Computed values

YBr3 (C2/m, #12) | PBE+D3(BJ) | density: 3.966 g/cm³ | mean distance to the nearest neighbour: 2.793 Å | lattice constant a: 7.064 Å | lattice constant b: 12.20 Å | lattice constant c: 6.802 Å | β of the conventional cell: 110.2 ° [measured: YBr3 (FeCl3 type, R-3): density = 3.95 g/cm³]
ordered Sc0.75Ga0.25N (P4/mmm, #123) | DFT-PBE | density: 4.859 g/cm³ | mean distance to the nearest neighbour: 2.189 Å | lattice constant a: 3.164 Å | lattice constant c: 8.896 Å | mean distance from the Ga site to its 6 nearest neighbours: 2.218 Å
YTaO4 (I-4m2) | DFT-PBE | density: 6.162 g/cm³ | mean distance to the nearest neighbour: 2.028 Å | lattice constant a: 4.017 Å | lattice constant c: 11.15 Å | mean distance from the Y site to its 6 nearest neighbours: 2.278 Å [measured: YTaO4 (phase not stated): density = 7.5 g/cm³ (Nb-activated phosphor)]
In3B5N8 (C2, #5) | DFT-PBE | density: 4.720 g/cm³ | mean distance to the nearest neighbour: 1.590 Å | lattice constant a: 13.20 Å | lattice constant b: 4.813 Å | lattice constant c: 5.767 Å | β of the conventional cell: 101.4 °
Sr2ZnN2 (I4/mmm) | DFT-PBEsol | density: 4.794 g/cm³ | mean distance to the nearest neighbour: 2.102 Å | lattice constant a: 3.826 Å | lattice constant c: 12.71 Å | mean distance from the Sr site to its 5 nearest neighbours: 2.673 Å [measured: a = 3.857, c = 12.935 Å (diffraction)]
body-centered cubic Sr | DFT-PBEsol | density: 2.854 g/cm³ | mean distance to the nearest neighbour: 4.046 Å | lattice constant a: 4.672 Å | mean distance from the Sr site to its 8 nearest neighbours: 4.046 Å [measured: density = 2.52 g/cm³ (γ, bcc, high-temperature phase, actual measurement temperature unclear), a = 4.85 Å (γ, cI2)]
Pd3Mg3Al2 (Pmm2, #25) | DFT-PBE | density: 5.617 g/cm³ | mean distance to the nearest neighbour: 2.742 Å | lattice constant a: 4.323 Å | lattice constant b: 5.936 Å | lattice constant c: 5.139 Å | mean distance from the Mg site to its 12 nearest neighbours: 2.872 Å
ordered Sn0.5Ge0.5 (P63/mmc, #194) | DFT-PBEsol | density: 6.687 g/cm³ | mean distance to the nearest neighbour: 2.876 Å | lattice constant a: 3.998 Å | lattice constant c: 6.863 Å | shortest distance from Sn to another atom: 2.876 Å
Sn2PbSiO8 (P2) | DFT-r2SCAN | density: 7.461 g/cm³ | mean distance to the nearest neighbour: 1.905 Å | lattice constant a: 4.615 Å | lattice constant b: 5.656 Å | lattice constant c: 5.123 Å | β of the conventional cell: 91.01 °
CdHgO2 (P3m1) | DFT-PBEsol | density: 8.497 g/cm³ | mean distance to the nearest neighbour: 2.213 Å | lattice constant a: 3.704 Å | lattice constant c: 5.674 Å | mean distance from the Cd site to its 4 nearest neighbours: 2.205 Å
PbTe2O5 (P21/c, #14) | DFT-PBEsol | density: 6.424 g/cm³ | mean distance to the nearest neighbour: 1.935 Å | lattice constant a: 4.618 Å | lattice constant b: 10.05 Å | lattice constant c: 12.72 Å | β of the conventional cell: 108.2 °
ZrTa3Si4 (Cmc21, #36) | DFT-r2SCAN | density: 9.855 g/cm³ | mean distance to the nearest neighbour: 2.513 Å | lattice constant a: 7.615 Å | lattice constant b: 10.08 Å | lattice constant c: 6.553 Å | mean distance from the Ta site to its 7 nearest neighbours: 2.668 Å